Q: What does r²SCAN give for Dy3Al4 [P-4m2]?
A: The volume is 24.0 Å³ per atom.

Task: estimate the HSE result for RbW2O6 [R3m].
Answer: volume 15.1 Å³ per atom

Task: estimate the r²SCAN result for Rb2GeTeO6 [R3].
Answer: volume 15.5 Å³ per atom

Task: estimate the r²SCAN result for Ca3Bi2Ge3O12 [Ia-3d].
Answer: volume 13.7 Å³ per atom

Task: estimate the r²SCAN result for Cd2Zn [Fm-3m].
Answer: volume 21.4 Å³ per atom

Task: estimate the r2SCAN+U result for Cu2FeF9 [P-3m1].
Answer: volume 13.3 Å³ per atom

Q: What does r2SCAN+rVV10 give for stannite CuZn2GaSe4?
A: The volume is 22.0 Å³ per atom.

Q: What does HSE give for Ba2CdGe2O7 [P-421m]?
A: The volume is 17.4 Å³ per atom.

Q: What does r2SCANh give for SrCa3La2As2O12 [P1]?
A: The volume is 12.7 Å³ per atom.

Task: estimate the r²SCAN result for Ca3Ni2O6 [I4/mmm].
Answer: volume 11.6 Å³ per atom

Task: estimate the r2SCAN+rVV10 result for spinel CdCr2Se4 [Fd-3m].
Answer: volume 22.3 Å³ per atom
When it is measured, the volume is 22.07 Å³/atom (diffraction).

Q: What does r2SCANh give for BaSm2O4 [Pnma]?
A: The volume is 16.5 Å³ per atom.

Task: estimate the r2SCAN+rVV10 result for CuMn3Br8 [C2/m].
Answer: volume 25.8 Å³ per atom

Task: estimate the r²SCAN result for TiSnO4 [Cmmm] (spin polarization neglected).
Answer: volume 11.2 Å³ per atom

Task: estimate the r²SCAN result for CeMgPd [P-62m].
Answer: volume 23.3 Å³ per atom
Measurements on CeMgPd (P-62m) find a volume of 23.25 Å³/atom (diffraction).

Q: What does r²SCAN give for Zr3O [R-3c]?
A: The volume is 18.0 Å³ per atom.
Measurements on it find a volume of 17.83 Å³/atom (diffraction).

Task: estimate the r²SCAN result for ScIn2 [Cmmm].
Answer: volume 22.6 Å³ per atom

Task: estimate the r2SCAN+rVV10 result for HgZnTeSe [R3m].
Answer: volume 28.4 Å³ per atom

Task: estimate the r²SCAN result for Ti2Ta2In [I4/mmm].
Answer: volume 18.2 Å³ per atom

Q: What does r²SCAN give for Er2CuGa [P4/mmm]?
A: The volume is 20.9 Å³ per atom.

Q: What does r²SCAN give for CoNi7 [Fm-3m]?
A: The volume is 10.6 Å³ per atom.

Q: What does r²SCAN give for LiIn3P2S2 [P-4m2]?
A: The volume is 24.3 Å³ per atom.

Task: estimate the r²SCAN result for AcGe2 [I41/amd].
Answer: volume 26.2 Å³ per atom

Q: What does r2SCAN+rVV10 give for half-Heusler NbRuSb?
A: The volume is 19.3 Å³ per atom.